First-principles data

crystal	space group	system	theory	remark	result	observed
rock-salt magnesia	-	-	PBE+D3(BJ)	-	G_VRH 129.2 GPa; VRH Young's modulus 305.2 GPa; elastic constant C11 302.8 GPa; elastic constant C12 87.77 GPa; elastic constant C44 146.1 GPa	shear modulus 131 GPa, Young's modulus 310 GPa (ceramic, 298 K), C11 296.7 GPa (rocksalt (cubic periclase), single crystal, 300 K, Brillouin light scattering), C12 95.36 GPa, C44 148 GPa (single crystal, 293 K, ultrasonic)
Cu1 Zn1	Pm3̄m	at the lattice parameters of AuZn	PET-OMAD-S (machine-learned potential)	-	G_VRH 12.53 GPa; VRH Young's modulus 34.20 GPa; elastic constant C11 42.81 GPa; elastic constant C12 41.74 GPa; elastic constant C44 39.22 GPa; Poisson's ratio (Hill) 0.365	unstrained Cu1 Zn1 (bcc): Young's modulus 98.067 GPa (polycrystal)
Bi4 Se3 Te3	P2/m	-	PET-OMAD-S+D3(BJ) (machine-learned potential)	-	G_VRH 21.53 GPa; VRH Young's modulus 55.60 GPa	-
wurtzite cadmium(II) oxide	-	-	DFT (PBE)	doubtful	G_VRH 17.91 GPa; VRH Young's modulus 50.42 GPa; elastic constant C11 121.7 GPa; elastic constant C12 86.22 GPa; elastic constant C13 76.56 GPa; elastic constant C33 103.1 GPa	-
cubic PbTiO3	Pm-3m	-	DFT (PBEsol)	-	G_VRH 98.78 GPa; VRH Young's modulus 252.6 GPa; elastic constant C11 318.1 GPa; elastic constant C12 125.9 GPa; elastic constant C44 100.6 GPa	C11 234 GPa (cubic paraelectric, 783 K), C44 62 GPa (cubic paraelectric, 783 K); PbTiO3 (P4mm): Young's modulus 81 GPa (298 K)
Hg3 Mg3 Se2 Te4	P3m1	-	PET-MAD-S 1.6 (machine-learned potential)	-	G_VRH 13.60 GPa; VRH Young's modulus 36.76 GPa; elastic constant C11 63.04 GPa; elastic constant C12 32.06 GPa; elastic constant C13 27.40 GPa; elastic constant C33 70.55 GPa	-
Ga1 N6 Sc5	Cm	-	PET-MAD-S 1.6 (machine-learned potential)	-	G_VRH 65.30 GPa; VRH Young's modulus 171.3 GPa; Poisson's ratio (Hill) 0.312; isotropic aggregate VP 7.685 km/s; transverse sound velocity vt of the polycrystalline aggregate 4.021 km/s; θD from elastic constants 570.0 K	-
Co2 Ir1 Pt1	C2/m	-	PET-OMat-S (machine-learned potential)	-	G_VRH 115.9 GPa; VRH Young's modulus 287.1 GPa; Poisson's ratio (Hill) 0.239; isotropic aggregate VP 4.628 km/s; transverse sound velocity vt of the polycrystalline aggregate 2.712 km/s; θD from elastic constants 377.7 K	-
wurtzite SiGe	P6₃mc	-	GFN1-xTB (tight binding)	-	G_VRH 38.02 GPa; VRH Young's modulus 97.69 GPa; elastic constant C11 133.0 GPa; elastic constant C12 52.24 GPa; elastic constant C13 39.56 GPa; elastic constant C33 152.1 GPa	-
HfTiN2	P4/mmm	-	PET-OMat-S (machine-learned potential)	-	G_VRH 140.8 GPa; VRH Young's modulus 358.0 GPa; elastic constant C11 443.0 GPa; elastic constant C12 208.6 GPa; elastic constant C13 130.1 GPa; elastic constant C33 527.0 GPa	-
ZnSe	P63mc	on the lattice of ZnS	DFT (PBE)	-	G_VRH 22.34 GPa; VRH Young's modulus 62.72 GPa; elastic constant C11 138.4 GPa; elastic constant C12 99.01 GPa; elastic constant C13 83.20 GPa	unstrained ZnSe (F-43m): shear modulus 29.1 GPa, Young's modulus 70.97 GPa
Si2 Ta2 Ti3 W1	Pm	-	MACE-MPA-0 (machine-learned potential)	-	G_VRH 48.34 GPa; VRH Young's modulus 131.3 GPa; Poisson's ratio (Hill) 0.359; isotropic aggregate VP 4.737 km/s; transverse sound velocity vt of the polycrystalline aggregate 2.224 km/s; θD from elastic constants 296.8 K	-
Mo2 Ni1 Pt4 Si5	Pm	-	PET-OMat-S (machine-learned potential)	-	G_VRH 70.81 GPa; VRH Young's modulus 187.9 GPa; Poisson's ratio (Hill) 0.327; isotropic aggregate VP 5.022 km/s; transverse sound velocity vt of the polycrystalline aggregate 2.549 km/s; θD from elastic constants 345.9 K	-
Mg3 O8 Si2 Zn1	Pmc2₁	-	rigid-ion Morse (force field)	-	G_VRH 54.80 GPa; VRH Young's modulus 143.2 GPa; Poisson's ratio (Hill) 0.307; isotropic aggregate VP 7.339 km/s; transverse sound velocity vt of the polycrystalline aggregate 3.875 km/s; θD from elastic constants 589.4 K	-
Au3 Co2	R3̄m	-	MACE-MPA-0 (machine-learned potential)	-	G_VRH 39.95 GPa; VRH Young's modulus 110.1 GPa; elastic constant C11 217.2 GPa; elastic constant C12 139.5 GPa; elastic constant C13 108.3 GPa; elastic constant C33 217.3 GPa	-
In3P2Sb	P3m1	-	DFT (PBEsol)	-	G_VRH 25.52 GPa; VRH Young's modulus 66.39 GPa; elastic constant C11 93.28 GPa; elastic constant C12 38.74 GPa; elastic constant C13 32.50 GPa; elastic constant C33 105.1 GPa	-